DFT results

When Cu3 Se2 Te2 V1 (space group I-4m2, No. 119) is calculated with DFT-r2SCAN, the hole effective mass (harmonic mean over directions) is 0.491 m_0 and the total-energy difference E − E(ordered Cmm2) is 5.070 meV per atom.

When Cu1 Mo1 O4 (space group Cmmm, No. 65) is calculated with DFT-r2SCAN, the K0 is 113 GPa. In the lab, Cu1 Mo1 O4 (α, P-1) shows a bulk modulus of 67 GPa (powder, second-order Birch-Murnaghan fit, B0' fixed at 4, high-pressure XRD).

We ran DFT-HSE06 on α-AgGaO2 (space group R-3m) and found that its calculated direct gap Eg,dir is 3.457 eV. Experiment gives AgGaO2 (β, Pna21) a band gap of 2.1 eV.

When ordered AlSb0.5As0.5 (space group P-6m2, No. 187) is calculated with DFT-PBEsol, the density of electronic states g(E) within roughly 0.4 eV on either side of the Fermi level is 0.336 states/eV per atom.

We ran MS2 on Hf1 O8 Ta2 V1 (space group C222, No. 21) and found that its density of electronic states g(E) within roughly 0.4 eV on either side of the Fermi level is 0.249 states/eV per atom, its spin polarisation of the electronic states near the Fermi level is 79.46 % and its maximum spin magnetic moment on a single atom is 2.373 μB.

We ran r2SCAN+rVV10 on CaTiS3 (calcium titanium sulfide) (space group Pm-3m, No. 221) and found that its density of electronic states g(E) within roughly 0.2 eV on either side of the Fermi level is 0.228 states/eV per atom.

We ran DFT-HSE06 on B-ditantalum pentoxide (space group C2/c, No. 15) (+1.5% biaxial strain in the (001) plane, other dimensions held) and found that its ⟨dNN⟩ is 1.898 angstrom, its shortest center-to-vertex distance in the O coordination polyhedron is 1.837 angstrom and its largest O–ligand distance in the first coordination shell is 2.160 angstrom.

We ran r2SCAN+D3(BJ) on BiOF (bismuthyl fluoride) (space group R-3m, No. 166) and found that its mean atomic volume is 15.3 Å³ per atom. In experiments on BiOF (P4/nmm), the volume is 14.57 Å³/atom (diffraction).

When Al1 B5 V4 (space group Amm2, No. 38) (at 1.5 GPa) is calculated with DFT-PBEsol, the mean atomic volume is 9.3 Å³ per atom.

When In1 Sb2 Sn1 (space group P4/mmm, No. 123) (-3% biaxial strain in the (001) plane, other dimensions held) is calculated with HISS (remark: doubtful), the ΔE vs. the undeformed cell is 29.80 meV per atom.

When TiZnCd2In3 (space group C2/m) is calculated with SOGGA, the calculated electronic band gap is 0.00 eV.

We ran PET-OMat-S (machine-learned potential) on Ba2 Ge1 Mg6 Si2 (space group Ima2, No. 46) and found that its E_f is -0.26 eV/atom.

When high quartz (silicon(IV) oxide) is calculated with DFT (LDA), the E_f is -3.14 eV/atom. Experiment gives SiO2 (P3221) a formation enthalpy of -910.6 kJ/mol (298.15 K, CODATA key value).

We ran DFT-HSE06 on Co6 Fe4 Mn1 Pd5 (space group P-1, No. 2) and found that its calculated electronic band gap is 0.00 eV.

When ordered MgSn0.5Si0.5N2 (space group I-42m, No. 121) is calculated with MACE-MPA-0+D3(BJ) (machine-learned potential), the E_f is -0.88 eV/atom.

When Au1 Zn2 (space group Immm, No. 71) is calculated with optB88-vdW (remark: doubtful: it relaxed to a cell whose proportions differ from the given one's by over 8%), the K0 is 123 GPa.

When W6AgSe8 (space group R-3) is calculated with optB88-vdW, the density of electronic states g(E) within roughly 0.4 eV on either side of the Fermi level is 0.552 states/eV per atom.

When NpNi2Ge2 (space group I4/mmm) is calculated with DFT-PBEsol (remark: not the ground state), the E_f is -0.31 eV/atom.

When RbHg2ScTe4 (space group I222) is calculated with DFT-HSE06, the largest Hg–ligand distance in the first coordination shell is 2.657 angstrom.

When ordered Al0.25In0.25Ga0.5P0.25Sb0.75 (space group P1, No. 1) (P1 order with 83% unlike pairs) is calculated with WC (remark: doubtful: it includes the strain energy of another functional's geometry), the total-energy difference E − E(ordered Pm) is -3.920 meV per atom.

When CdPb3S2SeTe (space group I4mm) is calculated with PET-MAD-S 1.6 (machine-learned potential), the frequency of the lowest Γ-point optical mode (negative values denote imaginary frequencies) is -66.95 cm-1.

When Co1 Mn1 Pd2 (space group C2/m, No. 12) is calculated with DFT (LDA), the E_f is 0.15 eV/atom.

We ran DFT-r2SCAN on F6 Ra1 Sn1 (space group R-3, No. 148) and found that its E_f is -3.35 eV/atom.

We ran PET-MAD-S 1.6 (machine-learned potential) on Ti6RhCu (space group I4/mmm) and found that its elastic constant C44 is 83.47 GPa, its Voigt-Reuss-Hill Poisson ratio ν_VRH is 0.320, its polycrystalline longitudinal elastic wave velocity vl is 5.564 km s⁻¹, its polycrystalline shear wave velocity is 2.863 km s⁻¹ and its Debye temperature derived from elastic moduli is 380.4 K.

We ran DFT-r2SCAN on Ir1 Ru5 (space group Cmmm, No. 65) (at 6 GPa) and found that its a-axis lattice constant is 3.780 angstrom, its b lattice parameter is 11.33 angstrom, its c-axis lattice parameter is 3.778 angstrom, its D_calc is 14.32 g/cm^3, its ⟨dNN⟩ is 2.662 angstrom and its shortest center-to-vertex distance in the Ru coordination polyhedron is 2.656 angstrom.

When NaTl2TaSe4 (space group I-42m) is calculated with PET-OMat-S (machine-learned potential), the shear modulus (VRH average) is 4.06 GPa, the Young's modulus (Voigt–Reuss–Hill average) is 11.41 GPa, the elastic constant C11 is 39.41 GPa, the elastic constant C12 is 13.44 GPa, the elastic constant C13 is 9.90 GPa and the elastic constant C33 is 34.81 GPa.

When Co2 Cu1 Nb1 (space group I4/mmm, No. 139) is calculated with DFT-PBEsol, the frequency of the lowest Γ-point optical mode (negative values denote imaginary frequencies) is 173.0 cm-1.

We ran DFT-PBEsol on B2 Ge1 N4 Zn1 (space group I-42m, No. 121) and found that its D_calc is 5.402 g/cm^3, its ⟨dNN⟩ is 1.698 angstrom, its a-axis lattice constant is 3.970 angstrom, its c-axis lattice parameter is 8.411 angstrom and its mean distance between the boron site and the 4 closest atoms is 1.634 angstrom.

We ran rVV10 on C2H2N2S2 (space group Pbca, No. 61) (at 4.5 GPa) and found that its frequency of the lowest Γ-point optical mode (negative values denote imaginary frequencies) is 44.69 cm-1.

When Co1 O1 Sc2 (space group R-3m, No. 166) (-3% uniaxial strain along [0001]) is calculated with SOGGA, the density of electronic states g(E) within roughly 0.2 eV on either side of the Fermi level is 0.647 states/eV per atom, the average Fermi velocity is 3.380 10⁵ m/s, the ΔE vs. the undeformed cell is 7.621 meV per atom and the uniaxial tensile stress (negative in compression) is -6.325 GPa.

We ran HSE06+D3 on ordered TiSnS2.5Se1.5 (space group P3m1, No. 156) (on the lattice of Hf2Sn2S5Se3) and found that its ⟨dNN⟩ is 2.545 angstrom and its mean distance between the titanium site and the 6 closest atoms is 2.529 angstrom.

When Y2MnS4 (space group Fd-3m) is calculated with DFT-HSE06, the magnetic moment per atom is 0.71 Bohr magnetons per atom.